Simulation summary

Ag5 Rb1 (#191)
functional: AM05
remark: doubtful
density of states within about 0.2 eV of the Fermi energy: 0.243 states/eV per atom

ScGe (Cmcm)
functional: optB88-vdW
volume per atom: 19.3 Å³/atom

Cs2 H9 Ni3 Rb1 (#166)
functional: MACE-MPA-0 (machine-learned potential)
minimum optical phonon frequency ω_min at the Γ point (imaginary modes negative): -601.4 cm-1

Mo3 N4 Nb1 (#139)
functional: PBEsol
density of states within about 0.2 eV of the Fermi energy: 0.673 states/eV per atom

Ag5 Sr1 (#216), at 1.5 GPa
functional: r²SCAN
lattice parameter a: 7.887 Å
mass per unit volume: 8.488 g/cm³
mean distance to the closest neighbouring atom: 2.938 Å
shortest Sr nearest-neighbour distance: 3.272 Å
largest Sr–ligand distance in the first coordination shell: 3.415 Å
relative volume change: -2.021 %
experiment: Ag5 Sr1 (hexagonal, P6/mmm) at ambient pressure: density = 8.16 g/cm³

Al1 Cu2 S4 Tl1 (#121)
functional: PET-OMAD-S (machine-learned potential)
c44: 36.36 GPa
Poisson's ratio ν_H in the Hill approximation: 0.341
longitudinal acoustic velocity (polycrystalline average): 4.627 km/s
shear sound speed (polycrystalline): 2.273 km/s
Θ_D (elastic): 280.9 K

Au1 Lu1 S1 Sr1 Te2 (#63)
functional: PBEsol
orientationally averaged effective hole mass (harmonic average): 0.230 m_0
Hill shear modulus: 27.05 GPa
Hill-averaged Young's modulus: 69.30 GPa
Poisson's ratio ν_H in the Hill approximation: 0.281
longitudinal acoustic velocity (polycrystalline average): 3.333 km/s

Al1 B4 P4 Sb1 (#82)
functional: PBEsol
mean long-wavelength refractive index: 3.299

As2 Mg1 Zn2 (#164)
functional: SevenNet-l3i5 (machine-learned potential)
c44: 5.50 GPa
Poisson's ratio ν_H in the Hill approximation: 0.402
longitudinal acoustic velocity (polycrystalline average): 3.759 km/s
shear sound speed (polycrystalline): 1.522 km/s
Θ_D (elastic): 189.4 K

C1 Sc3 (#167), in the Sc3O lattice
functional: HSE06
density of states within about 0.2 eV of the Fermi energy: 0.948 states/eV per atom

Al1 Ni2 Rh1 (#123)
functional: HSE06
remark: doubtful: it relaxed to a cell whose proportions differ from the given one's by over 8%
net spin moment: 0.39 μB per atom

Cs1 F6 Fe1 (#166), in the CsOsF6 lattice
functional: HSE06
max. atomic spin moment m_s: 2.629 Bohr magnetons

Ba2 Cu2 In1 (#71)
functional: r²SCAN
volume per atom: 28.2 Å³/atom

Ge1 Si3 Sn2 Sr4 (#8)
functional: PET-OMat-S (machine-learned potential)
E_form: -0.48 eV atom⁻¹

MgCu2GeTe4 (I-42m)
functional: PBEsol
E_form: -0.23 eV atom⁻¹

Au1 La4 Ru1 (#65)
functional: PBEsol
remark: without LO-TO splitting
highest-frequency Γ mode without LO–TO splitting: 149 cm-1

Al3 Nb2 Pt1 (#194)
functional: HSE06
volume per atom: 15.5 Å³/atom

Al2 S4 Sr1 (#97)
functional: EV93
one-third of the trace of the high-frequency dielectric tensor: 4.228
mean long-wavelength refractive index: 2.056
optical birefringence (extraordinary minus ordinary): 0.118

In4NSbPAs (Cm)
functional: r²SCAN
mass per unit volume: 5.741 g/cm³
mean distance to the closest neighbouring atom: 2.422 Å
lattice parameter a: 13.72 Å
unit cell dimension b: 4.147 Å
cell length c: 7.248 Å
β (conventional cell): 100.6 degrees

La2 Nb1 S8 Ta1 (#5)
functional: r²SCAN
volume per atom: 23.6 Å³/atom

B2 Ba2 Cd1 O6 (#12)
functional: HSE06
theoretical minimum direct band gap: 5.047 eV

ordered Mg0.75Zn0.25Te (#215)
functional: PBEsol
highest zone-center phonon frequency of the computed cell: 272.4 cm-1
mixing energy relative to ZnTe and MgTe in the F-43m structure: 13.41 meV per atom

N2 Zr3 (#166), +1.2% axial strain in the [1-100] direction
functional: HSEsol
theoretical VBM–CBM gap: 0.00 eV

ordered Rb0.5Li0.5Br (#129)
functional: LDA
volume per atom: 27.9 Å³/atom
experiment: Rb0.5Li0.5Br (Cmcm): volume = 31.56 Å³/atom (diffraction)